compound & symmetry & functional & Mn²⁺ emission energy [eV] \\
\hline
CaCd(AsO$_{4}$)(OH) & Pnnm & a hybrid's calculation of manganese's light (HSE06 ΔSCF on r²SCAN+U's structure, scaled to measurement) & 1.8 \\